rhombohedral InGaNSb in R3m | DFT-PBE | theoretical E<sub>g</sub> 0.0 eV
trigonal GaBSb<sub>2</sub> in P3m1 | DFT-PBE (remark: doubtful: it includes the strain energy of another functional's geometry) | ΔE<sub>f</sub> 0.3 eV/atom
zinc-blende HgSe in F-43m, (110) surface, 10.9 Å film | hybrid DFT (HSE06) | theoretical E<sub>g</sub> 1.0 eV [experimental value: bulk HgSe (F-43m): band gap 0.0 eV (zero-gap material)]
AlN, (10-10) slab, slab thickness = 8.1 Å | DFT-PBEsol | surface energy γ 2.3 J/m^2
beta-Y<sub>2</sub>Si<sub>2</sub>O<sub>7</sub> in C2/m, (110) slab, slab thickness = 10.8 Å | HSE06@PBE | theoretical minimum vertical band gap 5.860 eV
LiPdGa2 in Fm-3m, Pb substituting for Ga, 1 in 16 | DFT-PBE | electronic density of states near the Fermi level (within about 0.4 eV) 0.272 states/eV per atom
NbWS2Te2 in P-6m2 | r²SCAN+rVV10 | lattice parameter a 3.330 Å | lattice constant c 13.75 Å
epsilon-MoO<sub>3</sub>, 2D sheet, 2-layer-thick film | DFT-PBE | theoretical E<sub>g</sub> 1.7 eV [experimental value: bulk MoO3 (orthorhombic alpha-MoO3, Pnma): band gap 3.2 eV]
tetragonal Ba<sub>3</sub>Zr<sub>2</sub>O<sub>7</sub> in I4/mmm, point defect V<sub>O</sub> (q = 0) (site 2 of 3), 24 atoms per supercell | DFT (r2SCAN) | net spin magnetization integrated over the cell 0.000 μ_B | largest local magnetic moment (spin contribution) 0.000 μ_B
monoclinic GaAl<sub>3</sub>PAs<sub>3</sub> in Pm | DFT-PBEsol (remark: doubtful) | total (electronic + ionic) dielectric constant 12
monoclinic ZrO<sub>2</sub> in P2<sub>1</sub>/c, (010) slab, slab thickness = 10.5 Å | HSE06@PBE | E<sub>vac</sub> − E<sub>VBM</sub> 4.8 eV
tetragonal Hf<sub>3</sub>C<sub>2</sub>N in I4/mmm, (110) slab, slab thickness = 4.6 Å | DFT-PBEsol | ⟨d<sub>NN</sub>⟩ 2.192 Å | vertical distance between the film's topmost and bottommost nuclei 2.293 Å | minimum atomic pair distance r<sub>min</sub> 2.145 Å
monoclinic ordered Mg<sub>0.25</sub>Zn<sub>0.75</sub>O in Pm | DFT-PBE (remark: doubtful: it includes the strain energy of another functional's geometry) | ΔE<sub>f</sub> -1.7 eV/atom
rhombohedral CsICl<sub>2</sub> in R-3m, point defect S<sub>I</sub>, substituted fraction x = 1/8 | DFT-PBEsol | theoretical largest energy gap near the Fermi level 1.611 eV | theoretical energy separation between the highest filled and lowest empty states 0.000 eV
tetragonal NdMn<sub>2</sub>Si<sub>2</sub> in I4/mmm | PBEsol+U | electronic density of states near the Fermi level (within about 0.4 eV) 0.665 states/eV per atom | spin polarisation in the vicinity of the Fermi level -5.62 % | largest local magnetic moment (spin contribution) 2.951 μ_B [experimental value: ordered moment 2.83 μB (for Nd, 1.6 K, neutron diffraction)]
rhombohedral ordered ZnS<sub>0.5</sub>Te<sub>0.5</sub> in R3m, point defect Ga<sub>Zn</sub> (next to 3 S and 1 Te), x_Ga = 7.14% | PBE0 (remark: doubtful: the moment doesn't fit the electron count, so bands are partly filled on this k-mesh) | theoretical largest energy gap near the Fermi level 0.850 eV | theoretical energy separation between the highest filled and lowest empty states 0.000 eV | net spin magnetization integrated over the cell 0.745 μ_B | largest local magnetic moment (spin contribution) 0.231 μ_B [experimental value: undoped ZnS0.5Te0.5 (alloy): band gap 2.36 eV]
rhombohedral SnCdSeTe in R3m, (11-20) slab, slab thickness = 4.3 Å | PET-OMat-S (machine-learned potential) | surface energy γ 0.1 J/m^2
tetragonal ordered In<sub>0.75</sub>Ga<sub>0.25</sub>Bi in I-42m, (001) slab, slab thickness = 14.7 Å | DFT-PBEsol | WF 4.3 eV
trigonal CoNiAl in P3m1 | MACE-MPA-0 (machine-learned potential) | ΔE<sub>f</sub> -0.2 eV/atom
PbS, 2D sheet | DFT-PBE | EA 2.8 eV
Co<sub>2</sub>CrSi Heusler alloy | DFT-PBE (remark: doubtful: the average over energy may be far from the value at the Fermi level itself, and can even change the other way) | spin polarisation in the vicinity of the Fermi level 81.93 %
orthorhombic K<sub>4</sub>HfCS<sub>6</sub> in Imm2, (010) slab, slab thickness = 5.7 Å | DFT (r2SCAN) | E<sub>vac</sub> − E<sub>VBM</sub> 4.2 eV
trigonal ordered Cd<sub>0.5</sub>Mg<sub>0.5</sub>Te in P3m1, (11-20) slab, slab thickness = 7.0 Å | DFT-PBEsol | E<sub>vac</sub> − E<sub>VBM</sub> 5.7 eV
tetragonal AgGa<sub>2</sub> in P4/mmm, point defect H<sub>i</sub> (q = 0), 24 atoms per supercell | RPBE | electronic density of states near the Fermi level (within about 0.4 eV) 0.313 states/eV per atom